{"compound": "tetragonal CaO₄W", "expt.": "shear modulus = 37.41 GPa (tetragonal, 293 K, Hill average of single-crystal elastic constants), Young's modulus = 96 GPa, C11 = 143.87 GPa (single crystal), C12 = 65.9 GPa (4.2 K, ultrasound velocities), C13 = 50.4 GPa (single crystal, 293 K), C33 = 130.18 GPa (single crystal)", "method": "PBEsol", "shear modulus (VRH average) [GPa]": 28.71, "Hill-averaged Young's modulus [GPa]": 77.07, "C11 [GPa]": 142.8, "C12 [GPa]": 70.66, "C13 [GPa]": 45.88, "C33 [GPa]": 128.4}
{"compound": "cubic TeZn", "expt.": "shear modulus = 23.5 GPa, Young's modulus = 60 GPa (polycrystal, 298 K), C11 = 71.3 GPa (cubic), C12 = 40.8 GPa (zincblende, 298 K), C44 = 31.2 GPa (300 K), Poisson's ratio = 0.3", "method": "PBEsol", "shear modulus (VRH average) [GPa]": 24.28, "Hill-averaged Young's modulus [GPa]": 62.83, "C11 [GPa]": 72.05, "C12 [GPa]": 40.18, "C44 [GPa]": 32.20, "ν_VRH": 0.294}
{"compound": "rutile O₂Sn", "space_group": "P4₂/mnm, tetragonal", "system": "ε_biax = -2% in the (001) plane", "expt.": "unstrained O2Sn (P42/mnm): shear modulus = 101.8 GPa (single crystal, average of measured elastic constants), Young's modulus = 263 GPa (298 K), C13 = 155.5 GPa (single crystal); unstrained O2Sn (cassiterite (rutile structure), P42/mnm): C11 = 261.7 GPa (298 K), C12 = 177.2 GPa (298 K)", "method": "PBEsol", "shear modulus (VRH average) [GPa]": 88.81, "Hill-averaged Young's modulus [GPa]": 234.7, "C11 [GPa]": 257.0, "C12 [GPa]": 199.9, "C13 [GPa]": 167.1}
{"compound": "Sn3Ge5", "space_group": "P-43m", "method": "PET-OMAD-S (machine-learned potential)", "shear modulus (VRH average) [GPa]": 25.32, "Hill-averaged Young's modulus [GPa]": 65.34, "frequency of the highest optical mode at Γ in the computed cell [cm-1]": 242.3, "alloy formation energy referenced to the Fd3̄m phases of germanium and tin [meV atom⁻¹]": 39.65, "ν_VRH": 0.291, "empirical Vickers hardness estimate [GPa]": 3.823}
{"compound": "Al₂As₂BP", "space_group": "P3m1, trigonal", "method": "PET-OMat-S (machine-learned potential)", "shear modulus (VRH average) [GPa]": 50.64, "Hill-averaged Young's modulus [GPa]": 126.5, "C11 [GPa]": 148.0, "C12 [GPa]": 45.60, "C13 [GPa]": 44.93, "C33 [GPa]": 192.0}
{"compound": "CoCuGa2", "space_group": "Fm-3m", "method": "PET-OMat-S (machine-learned potential)", "shear modulus (VRH average) [GPa]": 28.98, "Hill-averaged Young's modulus [GPa]": 81.09, "C11 [GPa]": 142.6, "C12 [GPa]": 129.3, "C44 [GPa]": 67.89, "ν_VRH": 0.399}
{"compound": "scheelite O₄SrW", "method": "PBEsol", "shear modulus (VRH average) [GPa]": 31.99, "Hill-averaged Young's modulus [GPa]": 83.53, "C11 [GPa]": 120.3, "C12 [GPa]": 64.68, "C13 [GPa]": 44.09}
{"compound": "parascandolaite (F₃KMg)", "expt.": "shear modulus = 48.8 GPa, C11 = 138.5 GPa (298 K, ultrasonic pulse superposition), C12 = 44.1 GPa (298 K, ultrasonic pulse superposition), C44 = 50 GPa (298 K, ultrasonic pulse superposition), Poisson's ratio = 0.234 (cubic perovskite, 298 K, Hill average of single-crystal elastic constants, ultrasonic pulse)", "method": "PET-OMAD-S (machine-learned potential)", "shear modulus (VRH average) [GPa]": 45.97, "Hill-averaged Young's modulus [GPa]": 113.7, "C11 [GPa]": 137.5, "C12 [GPa]": 39.28, "C44 [GPa]": 44.00, "ν_VRH": 0.237}
{"compound": "griceite (FLi)", "expt.": "shear modulus = 48 GPa (cubic, 293 K, polycrystal average from single-crystal data), Young's modulus = 110 GPa, C11 = 119 GPa (single crystal, 298 K), C12 = 42 GPa (300 K), C44 = 63.5 GPa (293 K)", "method": "PBEsol", "shear modulus (VRH average) [GPa]": 53.76, "Hill-averaged Young's modulus [GPa]": 130.0, "C11 [GPa]": 132.7, "C12 [GPa]": 45.37, "C44 [GPa]": 61.76}
{"compound": "Cs₃F₄Li", "space_group": "Pm3̄m, cubic", "method": "PBEsol", "shear modulus (VRH average) [GPa]": 12.16, "Hill-averaged Young's modulus [GPa]": 31.89, "frequency of the highest optical mode at Γ in the computed cell [cm-1]": 200.9, "ν_VRH": 0.311, "longitudinal sound speed in the polycrystalline material [km s⁻¹]": 3.262, "transverse sound velocity vt of the polycrystalline aggregate [km s⁻¹]": 1.708}
{"compound": "B2 BrK", "expt.": "BrK (Fm-3m): Young's modulus = 27 GPa; BrK (rocksalt, Fm-3m): shear modulus = 7.2 GPa", "method": "PBEsol", "shear modulus (VRH average) [GPa]": 9.67, "Hill-averaged Young's modulus [GPa]": 24.71, "C11 [GPa]": 44.02, "C12 [GPa]": 5.72, "C44 [GPa]": 5.89}
{"compound": "CuO₂Rh", "space_group": "C2/m, monoclinic", "method": "PET-OMAD-S (machine-learned potential)", "shear modulus (VRH average) [GPa]": 36.07, "Hill-averaged Young's modulus [GPa]": 101.4, "ν_VRH": 0.405, "longitudinal sound speed in the polycrystalline material [km s⁻¹]": 5.625, "transverse sound velocity vt of the polycrystalline aggregate [km s⁻¹]": 2.244, "θD from elastic constants [K]": 335.3}
{"compound": "Cd₃Se₄Zn", "space_group": "Cm, monoclinic", "method": "PET-OMAD-S (machine-learned potential)", "shear modulus (VRH average) [GPa]": 16.53, "Hill-averaged Young's modulus [GPa]": 44.93, "frequency of the highest optical mode at Γ in the computed cell [cm-1]": 195.6, "energy relative to the composition-weighted average of CdSe and ZnSe in their P63mc forms [meV atom⁻¹]": 12.74, "ν_VRH": 0.359, "longitudinal sound speed in the polycrystalline material [km s⁻¹]": 3.662}
{"compound": "B2 TaW", "method": "PET-OMAD-S (machine-learned potential)", "shear modulus (VRH average) [GPa]": 59.06, "Hill-averaged Young's modulus [GPa]": 163.3, "frequency of the highest optical mode at Γ in the computed cell [cm-1]": 200.5, "alloy formation energy referenced to the Im3̄m phases of tungsten and tantalum [meV atom⁻¹]": -74.39, "ν_VRH": 0.383, "longitudinal sound speed in the polycrystalline material [km s⁻¹]": 4.120}
{"compound": "Ba₂IP", "space_group": "R3̄m, rhombohedral", "method": "PET-OMAD-S (machine-learned potential)", "shear modulus (VRH average) [GPa]": 13.65, "Hill-averaged Young's modulus [GPa]": 34.60, "C11 [GPa]": 45.79, "C12 [GPa]": 13.32, "C13 [GPa]": 17.85, "C33 [GPa]": 34.33}
{"compound": "SiSn", "space_group": "P6̄m2, hexagonal", "system": "ε_biax = +2.25% in the (0001) plane", "method": "PBEsol", "shear modulus (VRH average) [GPa]": 34.58, "Hill-averaged Young's modulus [GPa]": 84.86, "C11 [GPa]": 100.6, "C12 [GPa]": 28.90, "C13 [GPa]": 20.19, "C33 [GPa]": 127.2}
{"compound": "InAlN2", "space_group": "R-3m", "system": "-1% biaxial strain in the (0001) plane", "method": "PBEsol", "shear modulus (VRH average) [GPa]": 144.6, "Hill-averaged Young's modulus [GPa]": 358.5, "C11 [GPa]": 444.4, "C12 [GPa]": 141.4, "C13 [GPa]": 100.3}
{"compound": "In₂S₃", "space_group": "Cc, monoclinic", "method": "PET-OMAD-S (machine-learned potential)", "shear modulus (VRH average) [GPa]": 12.49, "Hill-averaged Young's modulus [GPa]": 31.36, "ν_VRH": 0.256, "longitudinal sound speed in the polycrystalline material [km s⁻¹]": 2.993, "transverse sound velocity vt of the polycrystalline aggregate [km s⁻¹]": 1.715, "θD from elastic constants [K]": 192.8}
{"compound": "wurtzite HgSe", "expt.": "HgSe (F-43m): shear modulus = 14.8 GPa (isotropic average of measured elastic constants)", "method": "PBE", "shear modulus (VRH average) [GPa]": 13.31, "Hill-averaged Young's modulus [GPa]": 36.16, "C11 [GPa]": 61.67, "C12 [GPa]": 36.96, "C13 [GPa]": 28.24, "C33 [GPa]": 71.39}
{"compound": "HfVGe2", "space_group": "P4/mmm", "method": "r²SCAN", "remark": "not the ground state; doubtful", "shear modulus (VRH average) [GPa]": 39.28, "Hill-averaged Young's modulus [GPa]": 105.5, "C11 [GPa]": 154.6, "C12 [GPa]": 124.0, "C13 [GPa]": 42.14, "C33 [GPa]": 282.4}
{"compound": "fcc Al", "system": "P = 3 GPa", "expt.": "Al (Fm-3m) at ambient pressure: shear modulus = 26 GPa (typical value), Young's modulus = 70 GPa (bulk), C44 = 28 GPa (single crystal, 300 K), Poisson's ratio = 0.34; Al (fcc, Fm-3m) at ambient pressure: C11 = 108.2 GPa, C12 = 62 GPa (single crystal, 298 K)", "method": "PET-OMAD-S (machine-learned potential)", "shear modulus (VRH average) [GPa]": 42.23, "Hill-averaged Young's modulus [GPa]": 109.7, "C11 [GPa]": 137.7, "C12 [GPa]": 67.71, "C44 [GPa]": 47.87, "ν_VRH": 0.299}
{"compound": "rutile GeO2", "space_group": "P42/mnm", "expt.": "shear modulus = 150.9 GPa (rutile, 293 K, Hill average of single-crystal elastic constants, ultrasonic pulse), Young's modulus = 378 GPa (tetragonal), C11 = 337.2 GPa (rutile structure, 298 K), C12 = 188.2 GPa (single crystal, ultrasonics), C13 = 187.4 GPa (rutile structure, 298 K)", "method": "PBEsol", "shear modulus (VRH average) [GPa]": 132.4, "Hill-averaged Young's modulus [GPa]": 333.2, "C11 [GPa]": 290.9, "C12 [GPa]": 172.3, "C13 [GPa]": 166.7}
{"compound": "rhombohedral F₃Ga", "method": "PBEsol", "shear modulus (VRH average) [GPa]": 45.41, "Hill-averaged Young's modulus [GPa]": 98.78, "C11 [GPa]": 85.57, "C12 [GPa]": -17.48, "C13 [GPa]": 35.98, "C33 [GPa]": 132.6}
{"compound": "rock salt BiY", "method": "PET-OMAD-S (machine-learned potential)", "shear modulus (VRH average) [GPa]": 33.02, "Hill-averaged Young's modulus [GPa]": 83.34, "C11 [GPa]": 144.0, "C12 [GPa]": 15.53, "C44 [GPa]": 20.43, "frequency of the highest optical mode at Γ in the computed cell [cm-1]": 145.7}
{"compound": "CTaV", "space_group": "P3m1, trigonal", "method": "PET-OMat-S (machine-learned potential)", "shear modulus (VRH average) [GPa]": 94.79, "Hill-averaged Young's modulus [GPa]": 248.8, "C11 [GPa]": 402.3, "C12 [GPa]": 122.8, "C13 [GPa]": 134.9, "C33 [GPa]": 397.5}
{"compound": "CsBr", "space_group": "Pm-3m", "system": "on the lattice of CsCl", "expt.": "CsBr (Pm-3m): C11 = 34.4 GPa (at 4.2 K, on a single crystal), C12 = 10.3 GPa (at 4.2 K, on a single crystal); unstrained CsBr (CsCl structure, Pm-3m): shear modulus = 8.85 GPa (polycrystal, 298 K, Voigt-Reuss-Hill average of single-crystal constants, from single-crystal elastic constants), Young's modulus = 22.39 GPa (polycrystal, 298 K, Voigt-Reuss-Hill average of single-crystal constants, from single-crystal elastic constants); unstrained CsBr (cubic, Pm-3m): Poisson's ratio = 0.26 (293 K, polycrystal average from single-crystal data)", "method": "PET-OMAD-S (machine-learned potential)", "shear modulus (VRH average) [GPa]": 15.07, "Hill-averaged Young's modulus [GPa]": 38.50, "C11 [GPa]": 44.65, "C12 [GPa]": 20.84, "C44 [GPa]": 17.65, "ν_VRH": 0.277}
{"compound": "GeMgO₂", "space_group": "R3̄m, rhombohedral", "method": "PBEsol", "shear modulus (VRH average) [GPa]": 63.02, "Hill-averaged Young's modulus [GPa]": 163.8, "C11 [GPa]": 212.6, "C12 [GPa]": 78.07, "C13 [GPa]": 95.87}
{"compound": "Al₂AsSb", "space_group": "P4̄m2, tetragonal", "method": "PET-OMAD-S (machine-learned potential)", "shear modulus (VRH average) [GPa]": 32.73, "Hill-averaged Young's modulus [GPa]": 82.56, "frequency of the highest optical mode at Γ in the computed cell [cm-1]": 362.8, "energy relative to the composition-weighted average of AlAs and AlSb in their F4̄3m forms [meV atom⁻¹]": 25.79, "ν_VRH": 0.261, "longitudinal sound speed in the polycrystalline material [km s⁻¹]": 5.022}
{"compound": "SrB6", "space_group": "Pm-3m", "method": "PET-OMAD-S (machine-learned potential)", "shear modulus (VRH average) [GPa]": 116.2, "Hill-averaged Young's modulus [GPa]": 269.5, "C11 [GPa]": 388.1, "C12 [GPa]": 3.88, "C44 [GPa]": 82.00, "ν_VRH": 0.160}
{"compound": "H₂Mo", "space_group": "I4/mmm, tetragonal", "system": "cell parameters taken from TiH₂", "method": "PET-MAD-S 1.6 (machine-learned potential)", "remark": "doubtful: it relaxed to a cell whose proportions differ from the given one's by over 8%", "shear modulus (VRH average) [GPa]": 111.6, "Hill-averaged Young's modulus [GPa]": 278.7, "C11 [GPa]": 338.7, "C12 [GPa]": 95.76, "C13 [GPa]": 119.5, "C33 [GPa]": 316.8}
{"compound": "H₃INa₄", "space_group": "Pm3̄m, cubic", "method": "PET-OMAD-S (machine-learned potential)", "shear modulus (VRH average) [GPa]": 11.64, "Hill-averaged Young's modulus [GPa]": 28.52, "frequency of the highest optical mode at Γ in the computed cell [cm-1]": 489.3, "ν_VRH": 0.226, "longitudinal sound speed in the polycrystalline material [km s⁻¹]": 3.993, "transverse sound velocity vt of the polycrystalline aggregate [km s⁻¹]": 2.377}
{"compound": "CaPb₃", "space_group": "Pm3̄m, cubic", "method": "PET-OMAD-S (machine-learned potential)", "shear modulus (VRH average) [GPa]": 15.19, "Hill-averaged Young's modulus [GPa]": 40.52, "frequency of the highest optical mode at Γ in the computed cell [cm-1]": 144.5, "ν_VRH": 0.334, "longitudinal sound speed in the polycrystalline material [km s⁻¹]": 2.524, "transverse sound velocity vt of the polycrystalline aggregate [km s⁻¹]": 1.261}